DFT results

Ca$_{2}$LaSbO$_{6}$ (space group P2$_{1}$/c)
functional: DFT (r2SCAN)
formation energy: -2.85 eV/atom

TlAl3P2Se2 (space group I-4m2)
functional: rev-vdW-DF2
formation energy: -0.69 eV/atom

ThTiSb (space group I4/mmm)
functional: r²SCAN+rVV10
formation energy: -0.71 eV/atom

β-Zn$_{2}$P$_{2}$O$_{7}$ (space group C2/m)
functional: r²SCAN+rVV10
formation energy: -2.22 eV/atom
experiment: Zn2P2O7 (C2/c): formation enthalpy = -600 kcal/mol (single crystal, 298.15 K)

rock-salt CaSe (space group Fm-3m)
functional: DFT (r2SCAN)
formation energy: -2.32 eV/atom
experiment: formation enthalpy = -368.4 kJ/mol

BeInF$_{5}$ (space group P-1)
functional: r²SCAN+rVV10
formation energy: -3.11 eV/atom

ErNiSb$_{2}$ (space group P4/nmm)
functional: DFT (r2SCAN)
formation energy: -0.72 eV/atom

K6Gd4O9 (space group C2/m)
functional: DFT (r2SCAN)
formation energy: -2.61 eV/atom

BaBiO$_{2}$I (space group Cmcm)
functional: DFT (r2SCAN)
formation energy: -2.02 eV/atom

UIrGa (space group P-62m)
functional: DFT (r2SCAN)
formation energy: -0.75 eV/atom

double perovskite Cs2AgInF6 (space group Fm-3m)
functional: DFT (r2SCAN)
formation energy: -2.64 eV/atom

Hg₂PtCl₇ (space group P-1)
functional: r²SCAN+rVV10
formation energy: -0.73 eV/atom

Ca$_{3}$Pd$_{15}$Sb$_{2}$ (space group P4/mmm)
functional: DFT (r2SCAN)
formation energy: -0.48 eV/atom

ScCuSi (space group Pnma)
functional: DFT (r2SCAN)
formation energy: -0.69 eV/atom

Th$_{2}$Ru$_{2}$Al (space group C2/c)
functional: BEEF-vdW
formation energy: -0.58 eV/atom

LuCu$_{2}$ScO$_{4}$ (space group Pnnm), treated as non-magnetic
functional: DFT (r2SCAN)
formation energy: -2.57 eV/atom

double perovskite WCoBa<sub>2</sub>O<sub>6</sub>
functional: r²SCAN+U
formation energy: -2.63 eV/atom

PrPt$_{5}$ (space group P6/mmm)
functional: DFT (r2SCAN)
formation energy: -0.78 eV/atom

Zr$_{2}$Ir$_{6}$Pt$_{7}$Al$_{5}$ (space group P4/mmm)
functional: DFT (r2SCAN)
formation energy: -0.95 eV/atom

UMoO6 (space group P-1)
functional: r²SCAN+rVV10
formation energy: -2.65 eV/atom
experiment: UMoO6 (P21/c): formation enthalpy = -1972 kJ/mol (give or take 0.017, at 298 K, by scanning calorimetry of its decomposition)

Ba3Au2Al2 (space group Immm)
functional: DFT (r2SCAN)
formation energy: -0.53 eV/atom

AuSn2 (space group P63mc)
functional: r²SCAN+rVV10
formation energy: -0.04 eV/atom
experiment: AuSn2 (Pbca): formation enthalpy = -10.14 kcal/mol (298.15 K)

Na$_{4}$GeO$_{4}$ (space group P-1)
functional: DFT (r2SCAN)
formation energy: -1.87 eV/atom

Ac$_{2}$MgSiAs (space group P4/nmm)
functional: DFT (r2SCAN)
formation energy: -0.98 eV/atom